Hf3Ge (Pm-3n) was studied in PBE, where its average DOS within approximately ±0.2 eV of the Fermi level equals 1.178 states/eV per atom.
Within PBEsol, ScC2 (P6/mmm) is found to have an atomic volume of 8.2 Å³ per atom.
Within AM05, RuIrGeTi (P4mm) is found to have an atomic volume of 14.1 Å³ per atom.
Sc3YN (Pm-3m) was studied in PBEsol, where its atomic volume equals 19.2 Å³ per atom.
marcasite-type OsAs2 was studied in PW91, where its atomic volume equals 17.4 Å³ per atom. Measurements on it find a volume of 16.66 Å³/atom (298 K, diffraction).
Within LDA, CsK3H4 (Pm-3m) is found to have a conduction-band effective mass of 0.48 m_e.
Within PBEsol, HfRu3 (Pm-3m) is found to have an atomic volume of 14.8 Å³ per atom.
Within PBEsol, TaRuRhAl (P4mm) is found to have an average DOS within approximately ±0.2 eV of the Fermi level of 0.588 states/eV per atom, a mean Fermi velocity ⟨v_F⟩ of 4.408 10⁵ m/s, a Voigt–Reuss–Hill shear modulus of 95.36 GPa, a VRH-averaged elastic modulus E of 252.2 GPa, a second-order elastic constant C11 of 355.7 GPa and a second-order elastic constant C12 of 152.6 GPa.
AlBN2 (R3m) (+1.5% isotropic strain within the (0001) plane) was studied in PBEsol, where its bulk elastic modulus equals 232 GPa.
ScGaN2 (R-3m) was studied in PET-OMAD-S (machine-learned potential), where its bulk elastic modulus equals 219 GPa.
B2 MgAu was studied in PET-OMAD-S (machine-learned potential), where its atomic volume equals 17.2 Å³ per atom. Experimentally, it has a volume of 17.31 Å³/atom (diffraction).
Within PBEsol, C15 Laves phase TaV2 is found to have an a of 7.051 Å, a density of 10.72 g/cc, an average nearest-neighbor distance of 2.636 Å, a shortest Ta–X distance (X in the first shell) of 2.923 Å and a d_max from Ta to its first coordination shell of 3.053 Å. Experimentally, it has a = 7.16 Å (diffraction).
fcc La (Fm-3m) was studied in PBE, where its bulk elastic modulus equals 25 GPa. Experimentally, it has a bulk modulus of 24.8 GPa (fcc).
Zn2SSe (P-4m2) (-2% biaxial strain in the (001) plane) was studied in PBEsol, where its second-order elastic constant C33 equals 110.8 GPa, its second-order elastic constant C44 equals 42.55 GPa, its energy difference ΔE with respect to the unstrained lattice equals 5.237 meV/atom, its mean in-plane normal stress in the tension-positive convention equals -1.898 GPa, its VRH Poisson's ratio equals 0.324 and its longitudinal sound velocity v_l (polycrystalline) equals 4.910 km/s.
cubic Laves phase ZrV2 was studied in PBEsol, where its average DOS within approximately ±0.2 eV of the Fermi level equals 1.851 states/eV per atom, its Voigt–Reuss–Hill shear modulus equals 13.63 GPa, its VRH-averaged elastic modulus E equals 39.68 GPa, its second-order elastic constant C11 equals 175.2 GPa, its second-order elastic constant C12 equals 139.0 GPa and its second-order elastic constant C44 equals 11.26 GPa. When it is measured, the Young's modulus is 54.5 GPa (resonant ultrasound spectroscopy).
NiI (Fm-3m) was studied in SevenNet-0 (machine-learned potential), where its atomic volume equals 19.6 Å³ per atom.
Within rigid-ion Morse (force field), alpha-quartz GeO2 (P3_221) (remark: without LO-TO splitting) is found to have a highest phonon wavenumber at q = 0 (without LO–TO splitting) of 1041 cm⁻¹. Experimentally, GeO2 (P3221) has a highest zone-centre phonon of 960 cm⁻¹ (Raman).
Within PBEsol, HgBe2P2 (P-3m1) is found to have a theoretical band gap E_g of 0.00 eV.
Within PBE, LaLiSi3 (I4mm) is found to have an average DOS within approximately ±0.2 eV of the Fermi level of 0.362 states/eV per atom.
Within PET-OMAD-S (machine-learned potential), MgGeO2 (R-3m) is found to have an atomic volume of 11.2 Å³ per atom.
Within MEAM (force field), Ti (P6/mmm) (-0.5% biaxial strain in the (0001) plane) is found to have an energy difference ΔE with respect to the unstrained lattice of 0.671 meV/atom and a mean in-plane normal stress in the tension-positive convention of -1.222 GPa.
fcc Cu (under an applied pressure of 12 GPa) was studied in r2SCAN, where its resistivity ρ at 300 K equals 1.4 uOhm cm. Experimentally, Cu (Fm-3m) at ambient pressure has a resistivity of 1.67 μΩ cm (293 K, bulk).
Within LDA, NbWSi4 (P4/mmm) (lattice fixed to that of VWSi4) is found to have an average DOS within approximately ±0.2 eV of the Fermi level of 0.217 states/eV per atom.
Within LAK, Ba2MoWO8 (I-4) (remark: doubtful: it includes the strain energy of another functional's geometry) is found to have a BaMoO4–BaWO4 mixing energy (I41/a endmembers as reference) of 0.138 meV/atom.